DFT results

compound & space group & system & observed & functional & remark & cell volume per atom [Å³ per atom] \\
\hline
zirconium titanium platinum silicide ZrTi2Pt3Si3 & No. 156 & ε_biax = +2% in the (0001) plane & - & SCAN+rVV10 & - & 17.6 \\
YLaSi2 & Amm2 & - & - & TM & - & 23.2 \\
AcSCl & F-43m & +1% biaxial strain in the (111) plane & - & PBEsol & - & 28.3 \\
Ti2MoAl2 intermetallic & No. 12 & - & - & r²SCAN & - & 15.9 \\
Be4TeO7 & No. 216 & - & volume = 9.06 Å³/atom (diffraction) & LDA & - & 8.9 \\
In3SbSe2 & No. 71 & at a pressure of 0.5 GPa & - & PET-OMat-S (machine-learned potential) & - & 26.8 \\
beryllium zinc telluride BeZnTe2 & No. 26 & - & - & PET-OMAD-S+D3(BJ) (machine-learned potential) & - & 24.0 \\
Ti2AlN & P63/mmc & +1% uniaxial strain along [1-100] & - & HSE06 & - & 13.0 \\
tungsten selenide WSe3 & No. 204 & - & - & PET-OMAD-S (machine-learned potential) & - & 21.9 \\
Sc3LuN2O3 & No. 8 & - & - & SevenNet-l3i5 (machine-learned potential) & - & 13.1 \\
strontium ruthenium oxide SrRuO3 & No. 140 & ε_biax = -1% in the (110) plane & unstrained SrRuO3 (Pnma): volume = 12.08 Å³/atom (diffraction) & HSE06 & - & 11.8 \\
Ge3STe5 & No. 156 & - & - & LDA & - & 25.4 \\
Pd3In intermetallic & No. 221 & ε_biax = +1.5% in the (111) plane & - & MACE-MPA-0 (machine-learned potential) & - & 17.1 \\
SnZrSSe3 & No. 156 & at a pressure of 1.5 GPa & - & rVV10 & - & 24.9 \\
inverse Heusler GaFeMn2 & No. 216 & ε_biax = -1% in the (001) plane & - & HSE06 & doubtful & 15.3 \\
MnCo2Pt & P4/mmm & - & - & HISS & - & 13.8 \\
Rh2PdZn3 & P4/mmm & - & - & HSE06 & - & 13.6 \\
Sc3InN4 & I4/mmm & at 1.5 GPa & - & PBEsol & - & 11.4 \\
lead mercury zinc sulfide PbHg2ZnS4 & No. 121 & - & - & optB88-vdW & - & 26.2 \\
HfZrZnN & C2/m & - & - & PBEsol & - & 15.3 \\
lutetium indium tin oxide Lu2InSn3O6 & No. 12 & - & - & PBEsol & - & 16.2 \\
Nb3Mn2Pd intermetallic & No. 123 & - & - & HISS & - & 14.9 \\
MgHgSn2P4 & I-4 & -0.8% uniaxial strain along [001] & - & MACE-MPA-0 (machine-learned potential) & - & 25.5 \\
TaVCSe2 & No. 156 & - & - & HSE06+D3(BJ) & - & 14.9 \\
ZnIn4N4S & R3m & - & - & PET-OMAD-S (machine-learned potential) & - & 16.2 \\
barium rhodium gallium phosphide BaRh2GaP & No. 42 & - & - & r²SCAN & - & 20.7 \\
rock-salt RbI & Fm-3m & - & volume = 49.47 Å³/atom (diffraction) & PBEsol & - & 48.6 \\
Ti5In intermetallic & No. 189 & ε_biax = +1% in the (0001) plane & - & HSE06 & - & 18.0 \\
NaCuCdS2 & P3m1 & - & - & AM05 & - & 19.8 \\
InGa5NPBi4 & No. 25 & - & - & MACE-MPA-0 (machine-learned potential) & - & 26.7 \\
iron aluminum boride Fe2AlB2 & No. 65 & - & volume = 9.28 Å³/atom (diffraction) & SevenNet-l3i5 (machine-learned potential) & - & 9.2 \\
Cs2SiP2 & Ibam & - & volume = 32.66 Å³/atom (diffraction) & HSE06 & - & 33.6 \\